Q: What does hybrid DFT (HSE06) give for Cu₃CoTi₄ [I4mm, No. 107] (+1.6% biaxial strain in the (001) plane, other dimensions held)?
A: The electronic density of states near the Fermi level (within about 0.2 eV) is 0.564 states/eV per atom, the E(ε) − E(0) is 7.031 meV per atom and the mean in-plane stress σ_∥ (positive = tensile) is 4.772 GPa.

Task: estimate the DFT (PBEsol) result for ZnFe₂Co [P4mm, No. 99].
Answer: magnetization M 1.49 μB/atom

Q: What does BEEF-vdW give for Sn₃AlLa₁₂ [P4/mmm, No. 123]?
A: The electronic density of states near the Fermi level (within about 0.4 eV) is 1.326 states/eV per atom.

Task: estimate the DFT-LDA result for elemental silver [Fm3̄m, No. 225] (-0.75% biaxial strain in the (111) plane) (remark: doubtful: the k-mesh, or the interpolation on it, may be too coarse).
Answer: E(ε) − E(0) 1.392 meV per atom and mean in-plane stress σ_∥ (positive = tensile) -1.893 GPa

Q: What does r²SCAN+D4 give for Al₂InC [P6₃/mmc, No. 194]?
A: The electronic density of states near the Fermi level (within about 0.2 eV) is 0.117 states/eV per atom.

Q: What does hybrid DFT (HSE06) give for Rb2Ag2HfO4 [C222] (remark: doubtful: it includes the strain energy of another functional's geometry)?
A: The heat of formation is -1.51 eV atom⁻¹.

Task: estimate the DFT (r2SCAN) result for Cd₆SSe₄Te [P3m1, No. 156].
Answer: heat of formation -0.60 eV atom⁻¹

Task: estimate the DFT (PBEsol) result for Al₂YLaO₆ [Pmma, No. 51] (Pmma order with 33% unlike pairs).
Answer: volume per atom 10.5 Å³ per atom

Q: What does DFT (PBEsol) give for cubic SrTiO3 [Pm-3m]?
A: The volume per atom is 11.8 Å³ per atom.
In the lab, it shows a volume of 11.91 Å³/atom (diffraction).

Q: What does vdW-DF-cx give for C₇H₅NS₅ [P1̄, No. 2] (remark: doubtful: the cells may differ in a second way, such as a distortion that only some of them made, so their differences needn't come from the stated change)?
A: The calculated band gap is 1.00 eV.

Task: estimate the vdW-DF-cx result for Sn₂LaKO₆ [P4/mmm, No. 123] (-2.4% uniaxial strain along [100]) (remark: doubtful).
Answer: hole effective mass (harmonic mean over directions) 2.708 m₀

Q: What does DFT (r2SCAN) give for Mo₄RuNb₃ [P4/mmm, No. 123]?
A: The K_0 is 238 GPa.

Q: What does DFT (r2SCAN) give for Al₂FeV₃C₂ [P3m1, No. 156] (remark: doubtful: the run may have ended in a false, metastable or unconverged electronic or spin state)?
A: The magnetization M is 0.00 μB/atom.

Task: estimate the HSE06+D3(BJ) result for Pt₅SSe₄Te₅ [P3m1, No. 156] (+1% biaxial strain in the (0001) plane).
Answer: calculated band gap 0.00 eV

Q: What does DFT (r2SCAN) give for AlAg₂NaF₆ [Fm3̄m, No. 225]?
A: The heat of formation is -2.65 eV atom⁻¹.

Q: What does DFT (PBEsol) give for IrGe₄ [P3₁21, No. 152]?
A: The volume per atom is 17.3 Å³ per atom.

Task: estimate the hybrid DFT (HSE06) result for pyrochlore Bi2Sn2O7 [Fd-3m] (+2% biaxial strain in the (110) plane).
Answer: theoretical density 8.352 g/cc, average nearest-neighbor distance ⟨d_NN⟩ 2.133 Å, minimum distance from Bi to its nearest neighbors 2.306 Å, maximum distance from Bi to its first-shell neighbors 2.648 Å and lattice strain Δd/d_0 of the (110) planes -1.636 %

Task: estimate the hybrid DFT (HSE06) result for AgGa3AsPSe2 [P1].
Answer: volume per atom 23.3 Å³ per atom

Q: What does PET-OMat-S (machine-learned potential) give for AGS [P3m1, No. 156] (+3% uniaxial strain along [11-20])?
A: The E(ε) − E(0) is -1.728 meV per atom and the σ (uniaxial, tension positive) is 0.302 GPa.

Task: estimate the DFT (PBEsol) result for Mg3Hg2Zn3S8 [P3m1].
Answer: calculated band gap 0.98 eV

Task: estimate the DFT-LDA result for Ni₆CoFe [P4/mmm, No. 123] (remark: without LO-TO splitting).
Answer: highest optical phonon frequency at Γ 298 1/cm

Task: estimate the vdW-DF3-opt2 result for Al₄As₃Sb [I4̄2m, No. 121].
Answer: electron band mass 0.15 m₀

Q: What does DFT (r2SCAN) give for Zr₂Al₂TeSe [P4mm, No. 99] (-1% biaxial strain in the (110) plane)?
A: The volume per atom is 22.1 Å³ per atom.

Q: What does DFT (r2SCAN) give for Ta4N5 [I4/m] (-2% biaxial strain in the (100) plane)?
A: The electronic density of states near the Fermi level (within about 0.2 eV) is 0.167 states/eV per atom, the E(ε) − E(0) is 21.93 meV per atom and the mean in-plane stress σ_∥ (positive = tensile) is -15.86 GPa.

Task: estimate the GW (G0W0@r²SCAN) result for Cd₆S₂SeTe₃ [Cm, No. 8].
Answer: calculated minimum direct energy gap 1.282 eV

Q: What does DFT (PBEsol) give for Hg₂Mg₂SSe₃ [P3m1, No. 156]?
A: The heat of formation is -0.70 eV atom⁻¹.

Task: estimate the SevenNet-l3i5 (machine-learned potential) result for RhFe₂Zr₃ [P4/mmm, No. 123] (remark: without LO-TO splitting).
Answer: highest optical phonon frequency at Γ 218 1/cm

Q: What does evGW0@r²SCAN give for cation-ordered rock-salt trilithium niobate?
A: The calculated band gap is 6.63 eV.

Task: estimate the r²SCAN+D3(BJ) result for HgBrI [Cmc2₁, No. 36] (at 4 GPa).
Answer: volume per atom 29.3 Å³ per atom

Task: estimate the hybrid DFT (HSE06) result for BaPt3Cu2 [P6/mmm].
Answer: heat of formation -0.59 eV atom⁻¹

Q: What does DFT (r2SCAN) give for Rb3TaSeTe3 [R3m]?
A: The electron band mass is 1.00 m₀.

Q: What does DFT (PBEsol) give for scheelite strontium tungsten oxide (-1.5% uniaxial strain along [110]) (remark: doubtful)?
A: The electron band mass is 3.00 m₀.